Computed values

Q: What does vdW-DF-cx give for Li2NiIn in F-43m?
A: The elastic constant C44 is 48.17 GPa, the polycrystalline Poisson's ratio ν (Hill average) is 0.297, the longitudinal wave velocity of the polycrystalline aggregate is 4.404 km s⁻¹, the polycrystalline transverse sound velocity is 2.366 km s⁻¹ and the elastic Debye temperature θD is 319.7 K.

Task: estimate the TM result for Ir3Cu2 in R-3m.
Answer: calculated band gap Eg 0.0 eV

Q: What does rVV10 give for C18H4Cl4As4S4 in P-1?
A: The ΔEf is 0.1 eV per atom.

Task: estimate the DFT (PBEsol) result for BaGa4O7 in Pmn21 (under biaxial strain of +0.5% in the (001) plane).
Answer: average volume per atom 14 Å3/atom

Q: What does hybrid DFT (HSE06) give for Nb2IrCo in R-3m (remark: doubtful: the cell isn't fully relaxed)?
A: The calculated band gap Eg is 0.0 eV.

Q: What does rMS-RPBEl give for Pt2PdNi3 in P3m1?
A: The magnetic moment per atom is 0.6 μ_B/atom.

Task: estimate the DFT (r2SCAN) result for monoclinic Y2O3 (under 20 GPa).
Answer: average volume per atom 12 Å3/atom
In the lab, Y2O3 (Ia-3) at ambient pressure shows a volume of 15.07 Å³/atom (298 K, diffraction).

Q: What does vdW-DF2 give for Na2SeS in P63mc (+1.6% biaxial strain in the (10-10) plane, other dimensions held)?
A: The calculated band gap Eg is 0.9 eV.

Q: What does PBEsol+D3 give for C2H6S2 in P212121 (shear strain of +1.5% between the [100] and [010] directions)?
A: The calculated minimum direct band gap is 4.091 eV.

Q: What does r²SCAN50 give for KB3S5 in P1?
A: The calculated minimum direct band gap is 6.290 eV.

Q: What does MVS give for Pd3Co2In2 in C2/m (under biaxial strain of -1.5% in the (100) plane)?
A: The calculated band gap Eg is 0.0 eV.

Task: estimate the DFT (r2SCAN) result for Cd2Zn3Te2O3 in P1.
Answer: average volume per atom 19 Å3/atom

Task: estimate the DFT (r2SCAN) result for Hg2Zn5S5Se2 in R3m.
Answer: calculated band gap Eg 1.1 eV

Task: estimate the PBEsol+SOC result for L21 ZrCo2Ga (under biaxial strain of +2% in the (001) plane).
Answer: calculated band gap Eg 0.0 eV

Task: estimate the DFT-LDA result for CrPTe3 in C2/m.
Answer: average volume per atom 26 Å3/atom

Q: What does DFT (PBEsol) give for Ti6RuTeSe in P-62m?
A: The longitudinal wave velocity of the polycrystalline aggregate is 5.819 km s⁻¹, the polycrystalline transverse sound velocity is 3.098 km s⁻¹ and the elastic Debye temperature θD is 404.8 K.

Q: What does rev-vdW-DF2 give for Sn4Zn4Te3Se5 in Cm (remark: doubtful: a label or description may not fit the structure that was computed)?
A: The energy relative to the Cmm2 ordering with 58% unlike pairs is -5.672 meV atom⁻¹.

Task: estimate the DFT (PBEsol) result for Cs5AuO2S in P4/mmm.
Answer: polycrystalline shear modulus in the Voigt-Reuss-Hill approximation 8.05 GPa, VRH Young's modulus 21.59 GPa, elastic constant C11 38.78 GPa, elastic constant C12 8.75 GPa and elastic constant C13 14.66 GPa

Task: estimate the DFT-LDA result for Ti3Co2Cu in P4/mmm (shear strain of +2.25% between the [001] and [100] directions).
Answer: density of states within about 0.2 eV of the Fermi energy 1.219 states/eV per atom

Task: estimate the MACE-MPA-0 (machine-learned potential) result for ScYAl2O6 in P-3m1.
Answer: ΔEf -3.4 eV per atom

Q: What does SCAN give for Nb6MoPd in Cmmm?
A: The density of states within about 0.2 eV of the Fermi energy is 0.736 states/eV per atom.

Task: estimate the optB88-vdW result for Ga2Al6N4Sb3As in Cm (+1.5% axial strain in the [010] direction).
Answer: density of states within about 0.4 eV of the Fermi energy 0.202 states/eV per atom

Task: estimate the DFT (r2SCAN) result for Be3ZnS3Te in Pm.
Answer: strong-absorption onset (α = 10 μm⁻¹) 4.080 eV, reflectance at 589 nm 19.83 %, index of refraction at 589 nm 2.606, extinction coefficient at 589 nm 0.003, index of refraction at 193 nm 3.379 and extinction coefficient at 193 nm 2.177

Q: What does DFT (PBEsol) give for TaC in P-62m (-3% biaxial strain in the (10-10) plane, other dimensions held)?
A: The density of states within about 0.2 eV of the Fermi energy is 0.624 states/eV per atom, the strain-induced change in total energy is 47.56 meV atom⁻¹ and the average of the two in-plane principal stresses (tension taken as positive) is -22.57 GPa.

Q: What does DFT (r2SCAN) give for Sr2LuInTe4 in P2/m?
A: The 50th-percentile optical transition energy is 4.241 eV.

Q: What does hybrid DFT (HSE06) give for Mo3Hg in Pm-3n?
A: The ΔEf is 0.4 eV per atom.

Q: What does r²SCAN+D3(BJ) give for ScSe3 in Cmcm (+2.4% uniaxial strain along [010], other dimensions held)?
A: The density of states within about 0.2 eV of the Fermi energy is 0.155 states/eV per atom, the strain-induced change in total energy is 2.065 meV atom⁻¹ and the axial stress under uniaxial loading (tensile positive) is 1.382 GPa.

Q: What does MVS give for Ca2PbBiO6 in R3 (under biaxial strain of -1.5% in the (10-10) plane)?
A: The calculated band gap Eg is 0.0 eV.

Task: estimate the vdW-DF-cx result for Ba3W2N6 in I4/mmm.
Answer: density of states within about 0.4 eV of the Fermi energy 0.142 states/eV per atom

Task: estimate the DFT (PBEsol) result for LaCoPb in P4/nmm.
Answer: magnetic moment per atom 0.3 μ_B/atom

Q: What does DFT (r2SCAN) give for ZrPb in I41/amd?
A: The density of states within about 0.2 eV of the Fermi energy is 0.715 states/eV per atom and the mean Fermi velocity ⟨vF⟩ is 3.819 10⁵ m/s.

Q: What does hybrid DFT (HSE06) give for NaGaO2 in R-3m (lattice parameters set to AgGaO2 values)?
A: The mean distance to the closest neighbouring atom is 2.027 Å and the avg. NN distance at the Na site (2 neighbors) is 2.077 Å.